Task: estimate the r2SCAN+rVV10 result for tetragonal SrY₂O₂ [I4/mmm] (remark: the magnetic order is undecided).
Answer: largest atomic moment 0.12 μB, magnetisation 0.02 T and size of the spin polarisation at Fermi level 10 %

Task: estimate the DFT (r2SCAN) result for trigonal Nd₃N₂ [P3̄m1] (remark: 4f moments left out).
Answer: largest atomic moment 0.03 μB, magnetisation 0.05 T and size of the spin polarisation at Fermi level 36 %

Q: What does DFT (r2SCAN) give for tetragonal CaCr₄C₄ [I4/m]?
A: The largest atomic moment is 0.73 μB, the magnetisation is 0.36 T, the size of the spin polarisation at Fermi level is 13 % and the lead of parallel spins over the best other order is 8 meV per magnetic atom.

Task: estimate the r2SCANh result for monoclinic SnMoO₂ [C2/m].
Answer: largest atomic moment 1.62 μB, magnetisation 0.00 T and lead of parallel spins over the best other order -130 meV per magnetic atom

Task: estimate the r2SCAN+rVV10 result for rhombohedral Gd₂H₄S [R3̄m].
Answer: largest atomic moment 6.83 μB, magnetisation 0.00 T and lead of parallel spins over the best other order -6 meV per magnetic atom

Q: What does r2SCAN+U give for rhombohedral CaCoTi(PO₄)₃ [R3c]?
A: The largest atomic moment is 3.07 μB, the magnetisation is 0.00 T and the lead of parallel spins over the best other order is -30 meV per magnetic atom.

Q: What does DFT (r2SCAN) give for cubic Sr₆BiO₈ [Fm3̄m] (remark: the magnetic order is undecided)?
A: The largest atomic moment is 0.08 μB, the magnetisation is 0.03 T and the size of the spin polarisation at Fermi level is 49 %.

Task: estimate the DFT (r2SCAN) result for rhombohedral LiCa₃RuO₆ [R3̄c].
Answer: largest atomic moment 1.54 μB, magnetisation 0.00 T and lead of parallel spins over the best other order -38 meV per magnetic atom

Task: estimate the DFT (r2SCAN) result for trigonal TaNb₂VTe₈ [P3̄m1] (remark: the magnetic order is undecided).
Answer: largest atomic moment 1.62 μB, magnetisation 0.06 T, size of the spin polarisation at Fermi level 12 % and lead of parallel spins over the best other order 1 meV per magnetic atom

Q: What does r2SCAN+U give for orthorhombic neodymium chromite (remark: 4f moments left out)?
A: The largest atomic moment is 2.38 μB, the magnetisation is 0.00 T and the lead of parallel spins over the best other order is -46 meV per magnetic atom.
In experiments on it, the ordered moment is 2.55 μB (for Cr, 4.2 K).

Task: estimate the DFT (r2SCAN) result for cubic Ca₆In₂O [Fm3̄m].
Answer: largest atomic moment 0.16 μB, magnetisation 0.08 T and size of the spin polarisation at Fermi level 53 %

Q: What does r2SCAN+U give for orthorhombic ferric phosphate [Imma]?
A: The largest atomic moment is 4.06 μB, the magnetisation is 0.00 T and the lead of parallel spins over the best other order is -37 meV per magnetic atom.
In experiments on FePO4 (Pnma), the ordered moment is 4.15 μB (for Fe, at 2 K, by neutron diffraction, on a powder).

Task: estimate the r2SCAN+U result for YWO4 [Cmmm].
Answer: largest atomic moment 0.44 μB, magnetisation 0.00 T and lead of parallel spins over the best other order -1 meV per magnetic atom

Q: What does DFT (r2SCAN) give for tetragonal Fe₅Ir₇ [I4̄m2]?
A: The largest atomic moment is 3.11 μB, the magnetisation is 0.00 T, the size of the spin polarisation at Fermi level is 0.00 % and the lead of parallel spins over the best other order is -12 meV per magnetic atom.

Task: estimate the r2SCAN+rVV10 result for tetragonal Hf₂Ni₃ [I4/mmm] (remark: the magnetic order is undecided).
Answer: largest atomic moment 0.25 μB, magnetisation 0.00 T, size of the spin polarisation at Fermi level 0.00 % and lead of parallel spins over the best other order -1 meV per magnetic atom

Task: estimate the DFT (r2SCAN) result for monoclinic Na₃Ti₈O₁₆ [Pm] (remark: the magnetic order is undecided).
Answer: largest atomic moment 0.31 μB, magnetisation 0.12 T, size of the spin polarisation at Fermi level 100 % and lead of parallel spins over the best other order 1 meV per magnetic atom

Q: What does r2SCAN+rVV10 give for Tl2MnCl4 [I4/mmm]?
A: The largest atomic moment is 4.34 μB, the magnetisation is 0.00 T and the lead of parallel spins over the best other order is -61 meV per magnetic atom.

Task: estimate the DFT (r2SCAN) result for Co2FeSe4 [C2/m].
Answer: largest atomic moment 3.15 μB, magnetisation 0.00 T, size of the spin polarisation at Fermi level 0.00 % and lead of parallel spins over the best other order -45 meV per magnetic atom

Q: What does DFT (r2SCAN) give for kagome Fe₃Sn₂?
A: The largest atomic moment is 2.62 μB, the magnetisation is 1.04 T, the size of the spin polarisation at Fermi level is 26 % and the lead of parallel spins over the best other order is 9 meV per magnetic atom.
In experiments on it, the ordered moment is 2.1 μB (single crystal, for Fe, 5 K, saturation magnetization per Fe) and the net moment is 1.26 μB/atom (roughly, at 5 K, by magnetometry, on a single crystal).

Task: estimate the DFT (r2SCAN) result for Ba2Mn2Bi2O [P63/mmc].
Answer: largest atomic moment 3.68 μB, magnetisation 0.00 T and lead of parallel spins over the best other order -91 meV per magnetic atom

Q: What does r2SCAN+rVV10 give for tetragonal Fe₂Zn [I4/mmm]?
A: The largest atomic moment is 2.72 μB, the magnetisation is 1.63 T, the size of the spin polarisation at Fermi level is 49 % and the lead of parallel spins over the best other order is 64 meV per magnetic atom.

Q: What does DFT (r2SCAN) give for tetragonal Hf₃Ga₂ [P4/mbm] (remark: the magnetic order is undecided)?
A: The largest atomic moment is 0.26 μB, the magnetisation is 0.00 T, the size of the spin polarisation at Fermi level is 0.00 % and the lead of parallel spins over the best other order is -1 meV per magnetic atom.

Q: What does r2SCAN+rVV10 give for CrSI [Pmmn] (remark: the magnetic order is undecided)?
A: The largest atomic moment is 2.80 μB, the magnetisation is 0.46 T and the lead of parallel spins over the best other order is 0.0 meV per magnetic atom.

Q: What does DFT (r2SCAN) give for CaLaC [C2/m] (remark: the magnetic order is undecided)?
A: The largest atomic moment is 0.10 μB, the magnetisation is 0.07 T and the size of the spin polarisation at Fermi level is 17 %.